Calculated properties

Calculations on diamond-cubic germanium with r2SCAN+rVV10 yield a highest zone-centre mode frequency (LO/TO splitting included) of 299 cm⁻¹. In the lab, it shows a zone-centre LO phonon of 302 cm⁻¹.

With DFT-PBEsol, we obtain for orthorhombic LuFeO3 (Pnma) a volume of 11 Å³/atom. As measured, it has a volume of 10.94 Å³/atom (diffraction).

Calculations on rhombohedral antimony (R-3m) with AM05 yield a bulk modulus B of 40 GPa. In experiments on it, the bulk modulus is 41.1 GPa (298 K).

Calculations on nickel tungstate (P2/c) with B3LYP (remark: of the electrons alone, at long wavelengths) yield an index of refraction (n) of 2.24 and a linear birefringence of 0.129.

Calculations on orthorhombic Ag8SnSe6 with RPBE (remark: it relaxed far from the starting structure) yield a calculated energy gap of 0.1 eV. Experimentally, it has an optical gap of 0.83 eV (β', 295 K, absorption edge).

Calculations on kagome-staircase nickel orthovanadate with LAK yield a volume of 11 Å³/atom. When it is measured, the volume is 10.70 Å³/atom (299 K, diffraction).

With r2SCANh, we obtain for half-Heusler LiCdP an E_f of -0.6 eV atom⁻¹.

With DFT-HSE06, we obtain for In1 P1 S4 (I-4) an E_f of -0.5 eV atom⁻¹.

With DFT-HSE06, we obtain for α-lithium iodate (remark: of the electrons alone, at long wavelengths) an index of refraction (n) of 1.78 and a linear birefringence of 0.129. Experiment gives it a refractive index of 1.86 (single crystal) and a size of the birefringence of 0.1406 (α, single crystal, at 1060 nm).

With HSEsol, we obtain for Bi1 Cl1 Cu3 O8 Se2 (Pmmn) a lattice parameter along the a axis of 6.293 Å, a b-axis length of 9.571 Å and a cell length c of 7.207 Å. As measured, it has a = 6.354, b = 9.63, c = 7.22 Å (diffraction, on the paper's own axes).

Calculations on GaBr3 (P21/c) with r2SCANh yield a volume of 35 Å³/atom. When it is measured, the volume is 32.76 Å³/atom (diffraction).

With rVV10, we obtain for pyrite-type ruthenium diselenide a calculated energy gap of 0.3 eV. Experimentally, RuSe2 (Pa-3) has a band gap of 0.9 eV.